First-principles data

Calculations on Rb1 Sb1 Te2 (R3m, No. 160) with r2SCAN yield a density ρ of 5.072 g/cc, a mean NN distance of 3.249 angstrom, an a-axis length of 4.502 angstrom, a lattice constant c of 25.87 angstrom and an average Rb-site bond length (6 nearest neighbors) of 3.680 angstrom.
Calculations on BaAuSi₃ (barium gold silicide) (I4mm, No. 107) with WC yield a DOS within ~0.2 eV of EF of 0.251 states/eV per atom.
With PBEsol, we obtain for NaSnH (sodium tin hydride) (P2₁/m, No. 11) a formation energy from the elements of -0.13 eV per atom.
With PBEsol, we obtain for ScAgO₂ (scandium silver oxide) (P6₃/mmc, No. 194) (under biaxial strain of +1% in the (0001) plane, other dimensions fixed) a theoretical energy gap of 2.22 eV. When unstrained ScAgO2 (R-3m) is measured, the optical gap is 3.8 eV (powder, diffuse reflectance).
With r2SCAN, we obtain for Ba₂RuZnO₆ (barium ruthenium zinc oxide) (Fm3̄m, No. 225) (+2% strain applied along the [111] axis) (remark: not the ground state) an a-axis length of 8.096 angstrom, a density ρ of 6.726 g/cc, a mean NN distance of 2.132 angstrom, a minimum first-shell coordination distance d_min of O of 1.931 angstrom, a largest O–ligand distance in the first coordination shell of 2.117 angstrom and a mean lateral strain ε_lat of -0.487 %.
With PET-MAD-S 1.6 (machine-learned potential), we obtain for Y₂GaGe (yttrium gallium germanide) (Amm2, No. 38) an atomic volume of 23.4 A^3/atom.
With r2SCAN, we obtain for S1 Se1 Zn2 (P4̄m2, No. 115) (ε_biax = +0.8% in the (001) plane) an energy difference ΔE with respect to the unstrained lattice of 0.729 meV/atom and an average in-plane normal stress (+ tensile, − compressive) of 0.685 GPa.
With PBEsol, we obtain for As1 P2 Sc4 Te1 (Cmmm, No. 65) (remark: without LO-TO splitting) a maximum zone-center phonon frequency (no LO-TO splitting) of 300 cm⁻¹.
With rVV10, we obtain for PtPdSe4 (C2/m) a DOS within ~0.2 eV of EF of 0.373 states/eV per atom.
With PBEsol, we obtain for HfV₂TaC₄ (hafnium vanadium tantalum carbide) (Pmm2, No. 25) a DOS within ~0.2 eV of EF of 0.412 states/eV per atom, a polycrystalline shear modulus in the Voigt-Reuss-Hill approximation of 201.1 GPa, a Young's modulus (Voigt–Reuss–Hill average) of 492.7 GPa, a polycrystalline Poisson's ratio ν (Hill average) of 0.225, a polycrystalline longitudinal sound velocity of 7.397 km/s and an aggregate shear-wave velocity VS of 4.406 km/s.
Calculations on Rb₂LiRhF₆ (rubidium lithium rhodium fluoride) (Fm3̄m, No. 225) with B1WC yield a lowest zone-center optical phonon frequency (negative if imaginary) of 99.32 cm⁻¹.
With r2SCAN, we obtain for the La-Co-Sn compound La₂CoSn (R3m, No. 160) (ε_biax = -0.8% in the (112̄0) plane) a DOS within ~0.2 eV of EF of 0.889 states/eV per atom, an average vF of 2.375 10⁵ m/s, an energy difference ΔE with respect to the unstrained lattice of 0.475 meV/atom and an average in-plane normal stress (+ tensile, − compressive) of -0.427 GPa.
With PBEsol, we obtain for the Nb-W compound Nb₄W₅ (P3̄m1, No. 164) a polycrystalline shear modulus in the Voigt-Reuss-Hill approximation of 99.98 GPa, a Young's modulus (Voigt–Reuss–Hill average) of 265.4 GPa, a second-order elastic constant C11 of 385.4 GPa, a second-order elastic constant C12 of 193.3 GPa, a second-order elastic constant C13 of 192.5 GPa and a second-order elastic constant C33 of 373.8 GPa.
Calculations on As1 Se1 Sn2 (R3̄m, No. 166) with PBEsol yield an atomic volume of 24.6 A^3/atom.
With TM, we obtain for Li₂MgBr₄ (lithium magnesium bromide) (Cmmm, No. 65) a formation energy from the elements of -1.74 eV per atom.
Calculations on ZrNbN₂ (zirconium niobium nitride) (P4/mmm, No. 123) with HSE06 yield a lowest zone-center optical phonon frequency (negative if imaginary) of 138.2 cm⁻¹.